DFT results

| formula | space group | system | method | remark | cell volume per atom [Å³ per atom] | lab value |
|---|---|---|---|---|---|---|
| In5GaSe3S3 | P3m1 | - | PET-OMAD-S+D3(BJ) (machine-learned potential) | - | 25 | - |
| Hg3Zn3Se4Te2 | Cm | under an applied pressure of 0.5 GPa | Stillinger-Weber (force field) | - | 27 | - |
| CaCo2SiGa | I4mm | - | HISS | - | 15 | - |
| TiTa3Si2 | Fmm2 | - | HSEsol | - | 16 | - |
| strontium telluride SrTe2 | I4/mcm | - | r2SCAN-L | - | 35 | - |
| Cu3S2Se | R3m | - | DFT (PBEsol) | - | 18 | - |
| Cu2Al intermetallic | P4/nmm | - | PET-OMat-S (machine-learned potential) | - | 14 | - |
| indium telluride In3Te | R-3m | - | DFT (PBEsol) | - | 28 | - |
| LaSb2O4Br | P4/mmm | - | r2SCAN meta-GGA | - | 17 | - |
| niobium vanadium selenide NbVSe5 | C2 | - | PET-OMat-S (machine-learned potential) | - | 23 | - |
| 1T-palladium diselenide | - | - | PET-OMAD-S (machine-learned potential) | doubtful: it relaxed to a cell whose proportions differ from the given one's by over 8% | 19 | PdSe2 (Pbca): volume = 21.20 Å³/atom (diffraction) |
| PtO2F2 | P-1 | - | r2SCAN+rVV10 | - | 12 | - |